In experiments on InP (F-43m), the band gap is 1.3 eV (sphalerite). GW (G0W0@PBEsol) predicts that InP has a computed smallest direct gap of 1.142 eV.
In the lab, Mg0.5Zn0.5O (alloy, P63mc) shows a band gap of 4.5 eV (film). GGA-PBEsol predicts that ordered Mg0.5Zn0.5O (space group P3m1) ((0001) biaxial strain, ε = -1.5%) has a computed smallest direct gap of 1.732 eV.
HSE06@PBE predicts that NaZnAs (space group P4/nmm) (-2.25% biaxial strain in the (001) plane, other dimensions held) has a computed smallest direct gap of 1.325 eV.
Experiment gives GaAs (F-43m) a band gap of 1.42 eV (cubic, direct). WC+SOC predicts that GaAs has a computed smallest direct gap of 0.239 eV.
Experimentally, unstrained GaP (F-43m) has a smallest direct gap of 2.78 eV (E0 end point of the alloy series). PBE+D3(BJ) predicts that GaP ((001) biaxial strain, ε = -2.25%) has a computed smallest direct gap of 2.008 eV.
When unstrained NaF (NaCl structure, Fm-3m) is measured, the band gap is 11.6 eV. GW (G0W0@PBEsol) predicts that rock salt NaF (uniaxial [110] strain of -1%) has a computed smallest direct gap of 10.66 eV.
In experiments on La2O3 (C-form, Ia-3), the optical gap is 5.6 eV (film, onset of strong absorption, UV absorption edge). HSE gives hexagonal La2O3 (space group P-3m1) a computed smallest direct gap of 5.497 eV.
Measurements on K2CsSb (Fm-3m) find a band gap of 1.0 eV. GW (G0W0@LDA) predicts that cubic K2CsSb has a computed smallest direct gap of 1.508 eV.
As measured, InN (P63mc) has a band gap of 0.7 eV (300 K, direct). PBE0 predicts that InN has a computed smallest direct gap of 1.382 eV.
In experiments on unstrained BaS (NaCl type, Fm-3m), the smallest direct gap is 3.94 eV (single crystal, 2 K, direct gap at X point). HSE predicts that rock salt BaS ((001) biaxial strain, ε = +0.8%) has a computed smallest direct gap of 3.291 eV.
HSE gives CdKAs (space group P4/nmm) a computed smallest direct gap of 0.879 eV.
When unstrained Mg2Si (Fm-3m) is measured, the smallest direct gap is 2.17 eV. HSEsol predicts that antifluorite Mg2Si (under uniaxial strain of +3% in the [111] direction, other dimensions fixed) has a computed smallest direct gap of 2.202 eV.
WC predicts that Cd2ZnS3 (space group P3m1) has a computed smallest direct gap of 1.113 eV.
GGA-PBE predicts that tetragonal GeS2 (space group I-42d) has a computed smallest direct gap of 2.691 eV.
In experiments on MgO (Fm-3m), the band gap is 8.0 eV (NaCl type). GW (G0W0@PBEsol) predicts that MgO (space group Fm-3m) has a computed smallest direct gap of 7.236 eV.
HSE predicts that 2H-LiNbS2 (space group P63/mmc) has a computed smallest direct gap of 2.242 eV.
Measurements on unstrained ZnLiN (F-43m) find a band gap of 1.91 eV (at an unstated temperature). WC predicts that Nowotny–Juza ZnLiN ((111) biaxial strain, ε = -1.5%) has a computed smallest direct gap of 0.741 eV.
Experimentally, BN (hexagonal layered, P63/mmc) has a smallest direct gap of 6.36 eV (film, 300 K, photocurrent excitation spectroscopy). GFN1-xTB (tight binding) predicts that BN (space group P-6m2) (initial space group P-6m2) has a computed smallest direct gap of 3.972 eV.
In experiments on In0.5Al0.5N (alloy, wurtzite, P63mc), the optical gap is 2.56 eV (film, sputtered on sapphire, degenerate n-type 10^20-10^21 cm-3, Burstein-Moss shifted). HSE06@PBE predicts that ordered In0.5Al0.5N (space group Pmc2_1) has a computed smallest direct gap of 2.490 eV.
GW (G0W0@PBEsol) gives AgScO2 (space group P6_3/mmc) a computed smallest direct gap of 4.004 eV.
In the lab, SiC (cubic, F-43m) shows a smallest direct gap of 6.0 eV (300 K). GGA-PBEsol gives 6H-SiC (space group P63mc) a computed smallest direct gap of 3.016 eV.
Experimentally, BaF2 (Fm-3m) at ambient pressure has a smallest direct gap of 11.0 eV (far-UV reflectance). HSE06@PBE predicts that cubic BaF2 (space group Fm-3m) (at 8 GPa) has a computed smallest direct gap of 9.594 eV.
GGA-PBEsol predicts that HgCd2SSe2 (space group I-4m2) (remark: doubtful: the gap is so narrow that the bands may be crossed or inverted) has a computed smallest direct gap of 0.034 eV.
GGA-PBEsol gives B2AsBi (space group P-4m2) a computed smallest direct gap of 0.730 eV.
Experimentally, unstrained AlN (wurtzite, P63mc) has a band gap of 6.2 eV (298 K). HSE predicts that AlN (uniaxial [11-20] strain of -2.25%) has a computed smallest direct gap of 5.706 eV.
GGA-PBEsol predicts that ordered Zn0.5Cd0.5Te (space group P-4m2) has a computed smallest direct gap of 0.827 eV.
Experiment gives unstrained BaSe (NaCl structure, Fm-3m) a smallest direct gap of 3.66 eV (2 K, at X). GW (G0W0@PBE) gives rock-salt BaSe (space group Fm-3m) (+1% biaxial strain in the (001) plane) a computed smallest direct gap of 3.266 eV.
In the lab, unstrained SnCs2Cl6 (Fm-3m) shows an optical gap of 4.89 eV (powder, diffuse reflectance). HSE06@PBE gives vacancy-ordered double perovskite SnCs2Cl6 (space group Fm-3m) (+1% (001) biaxial strain, out-of-plane dimension fixed) a computed smallest direct gap of 4.049 eV.
Measurements on RuS2 (Pa-3) find a smallest direct gap of 1.85 eV. GGA-PBEsol predicts that pyrite-type RuS2 has a computed smallest direct gap of 0.759 eV.
DFT-LDA gives GaBP2 (space group P3m1) a computed smallest direct gap of 0.987 eV.
As measured, AlSb (F-43m) has a smallest direct gap of 2.22 eV (300 K). r²SCAN predicts that AlSb (space group F-43m) has a computed smallest direct gap of 2.073 eV.
HSE06@PBE predicts that matlockite-type BaFCl (space group P4/nmm) (at 1.5 GPa) has a computed smallest direct gap of 6.773 eV.